Computed values

- In₃Al₃P₅Sb (P3m1): LAK (remark: doubtful: it includes the strain energy of another functional's geometry) heat of formation -0.45 eV atom⁻¹
- hafnium germanate (I4₁/amd): MACE-MPA-0 (machine-learned potential) heat of formation -2.76 eV atom⁻¹
- LiLuNiPb (F-43m): PET-OMat-S (machine-learned potential) heat of formation -0.38 eV atom⁻¹
- Co₂Ni₃Pt₅Cu₆ (P1), ordered P1 structure with 62% unlike-atom pairs: r²SCAN heat of formation -0.05 eV atom⁻¹
- In4GaN5 (I-4): WC (remark: doubtful: it includes the strain energy of another functional's geometry) heat of formation -0.11 eV atom⁻¹
- Sc₃Fe₂Au (P4/mmm): r²SCAN (remark: doubtful: it includes the strain energy of another functional's geometry) heat of formation -0.20 eV atom⁻¹
- Li₃VTe₄ (P4̄3m): DFT-LDA (remark: doubtful: it includes the strain energy of another functional's geometry) heat of formation -0.52 eV atom⁻¹
- Li₂CuCl₃ (I4/mmm): SCAN heat of formation -1.53 eV atom⁻¹
- BaMg2GaO4F (I4/mcm): PBEsol+D3(BJ) (remark: doubtful: it includes the strain energy of another functional's geometry) heat of formation -2.72 eV atom⁻¹
- ordered Mg₀.₂₅Cd₀.₇₅S₀.₂₅Te₀.₇₅ (R3m): DFT-LDA heat of formation -0.49 eV atom⁻¹
- NaAlSiSe₄ (I4̄): optB88-vdW heat of formation -0.82 eV atom⁻¹
- EuHg (Pm3̄m), relaxed from Pnma: HSE (remark: doubtful: it includes the strain energy of another functional's geometry) heat of formation -0.53 eV atom⁻¹
- RePtS2Se2 (Cm): optB88-vdW (remark: doubtful: it includes the strain energy of another functional's geometry) heat of formation -0.22 eV atom⁻¹
- Y₂MnS₄ (Fd3̄m): PET-OMat-S (machine-learned potential) heat of formation -1.67 eV atom⁻¹
- InAl₃PBi₃ (Pmm2): r²SCAN heat of formation -0.12 eV atom⁻¹
- Ba₂NiZn₃Si₂ (P3m1): GGA-PBEsol heat of formation -0.27 eV atom⁻¹
- ScAuSn (Pnma): AM05 (remark: doubtful: it includes the strain energy of another functional's geometry) heat of formation -0.65 eV atom⁻¹
- Pt₃S₂Se₂Te₂ (P3m1): DFT-LDA (remark: doubtful: it includes the strain energy of another functional's geometry) heat of formation -0.36 eV atom⁻¹
- In₄SnSb₂Se (I4̄2m): DFT-LDA (remark: doubtful: it includes the strain energy of another functional's geometry) heat of formation -0.12 eV atom⁻¹
- ordered Mg₀.₂Cd₀.₄Zn₀.₄O (C222₁): MACE-MPA-0 (machine-learned potential) heat of formation -1.62 eV atom⁻¹
- IrAgCu₂Ga₄ (P3m1): MACE-MPA-0 (machine-learned potential) heat of formation -0.14 eV atom⁻¹
- C₂₄H₂₀ClNO₂Te₂ (P1̄): HSE06+D3(BJ) heat of formation -0.02 eV atom⁻¹
- Cu₂SiS₃ (Cm): PET-MAD-S 1.6 (machine-learned potential) heat of formation -0.44 eV atom⁻¹
- ZrS2 (Fd-3m): DFT-LDA heat of formation -1.69 eV atom⁻¹ [measured: ZrS2 (P-3m1): formation enthalpy = -573 kJ/mol (powder, assessed value from the OECD NEA thermochemical review)]